Calculated properties

Task: estimate the PET-MAD-S 1.6 (machine-learned potential) result for Rb₂YAuCl₆ in Fm3̄m.
Answer: average volume per atom 30 Å³ per atom

Task: estimate the PET-OMAD-S (machine-learned potential) result for Ge₂Sb₂Te₅ in P1 (P1 ordering, 50% unlike pairs).
Answer: average volume per atom 30 Å³ per atom

Task: estimate the AM05 result for NbMn₂Al in Fm3̄m.
Answer: average volume per atom 13 Å³ per atom

When unstrained MnTe (Fm-3m) is measured, the volume is 26.73 Å³/atom (diffraction).
Task: estimate the DFT (PBEsol) result for MnTe in P6₃/mmc (biaxially strained by +3.6% in the (0001) plane).
Answer: average volume per atom 23 Å³ per atom

Task: estimate the MACE-MPA-0 (machine-learned potential) result for GaAlO₃ in R3m.
Answer: average volume per atom 10 Å³ per atom

Q: What does CHGNet 0.3.0 (machine-learned potential) give for TaNb₃Co₈ in R3m (biaxially strained by -1.5% in the (0001) plane)?
A: The average volume per atom is 13 Å³ per atom.

Q: What does DFT (PBE) give for Ga5AlP4As2 in P3m1 (-0.8% uniaxial strain along [11-20])?
A: The average volume per atom is 22 Å³ per atom.

As measured, Fe3Ga (Pm-3m) has a volume of 12.45 Å³/atom (diffraction).
Q: What does DFT (PBEsol) give for L12 Fe₃Ga in Pm3̄m?
A: The average volume per atom is 12 Å³ per atom.

Task: estimate the PET-OMat-S (machine-learned potential) result for Fe₂CoNi in P4/mmm.
Answer: average volume per atom 11 Å³ per atom

Task: estimate the PET-OMat-S (machine-learned potential) result for Al₃PAs₂ in Cmc2₁ (uniaxial strain ∥ [010]: +1.5%).
Answer: average volume per atom 23 Å³ per atom

Q: What does DFT (PBEsol) give for Hf₂Ti₂AlN₃ in P3̄m1 (biaxially strained by +1.5% in the (0001) plane)?
A: The average volume per atom is 13 Å³ per atom.

Task: estimate the DFT (PBEsol) result for Pr₂S₂Te in I4/mmm (P = 2 GPa).
Answer: average volume per atom 25 Å³ per atom